| compound | symmetry | system | functional | remark | computed band-gap energy [eV] | experiment |
|---|---|---|---|---|---|---|
| lanthanum silver tantalum oxide (LaAgTa2O7) | I-4m2, No. 119 | - | HSE06 | - | 2.64 | - |
| scandium aluminum nitride (ScAlN2) | P4/mmm, No. 123 | (100) plane strained biaxially by +2.4% | GW (G₀W₀@LDA) | - | 1.66 | - |
| indium gallium nitride (InGaN2) | P-4m2, No. 115 | sheared by +1.8% between the [110] and [001] axes | HSE06@PBE | - | 1.33 | In0.5Ga0.5N (alloy, wurtzite, P63mc): band gap = 1.75 eV (film, 295 K, optical absorption) |
| CdZnSSe | P-6m2, No. 187 | - | PBE0 | - | 1.54 | Cd0.5Zn0.5S0.5Se0.5 (wurtzite, P63mc): band gap = 2.43 eV (film, 300 K, optical transmission) |
| indium monoselenide | - | two-dimensional crystal | RPBE | - | 1.30 | - |
| tin zirconium fluoride (SnZrF6) | - | two-dimensional crystal, under an in-plane biaxial strain of +0.5% | HSE06@PBE | - | 6.53 | - |
| indium gallium aluminum phosphide (In2GaAlP4) | Cm, No. 8 | - | PBE | - | 0.99 | Al0.25Ga0.25In0.5P (alloy, F-43m): band gap = 2.25 eV (disordered alloy, at direct-indirect crossover composition) |
| sulvanite-type Cu3VTe4 | P-43m | - | RPBE | - | 0.60 | - |
| Mo2SSeTe2 | P3m1, No. 156 | (0001) plane strained biaxially by -1.5% | LDA | - | 0.25 | - |
| NaCO2 | P2_1/c, No. 14 | - | GLLB-SC | - | 5.74 | - |
| aluminum indium oxide (AlIn3O6) | R3, No. 146 | cell parameters taken from Ti3AlO6 | PBE | - | 2.82 | - |
| iron nickel oxide (FeNi2O3) | P-3m1, No. 164 | (10-10) plane strained biaxially by -0.8% | vdW-DF-C09 | not the ground state | 0.00 | - |
| sodium mercury iodide (Na2HgI4) | I-4, No. 82 | (001) plane strained biaxially by -1% | r2SCAN | - | 2.63 | - |
| GeSiO4 | Cmmm | +2% biaxial strain in the (001) plane | SCAN | - | 3.32 | - |
| intermetallic FeCoNi | P3m1, No. 156 | (0001) plane strained biaxially by +1% | LDA | - | 0.00 | - |
| Al2AsSb | R3m, No. 160 | sheared by +3% between the [1-100] and [0001] axes | HSE06@PBE | - | 1.18 | - |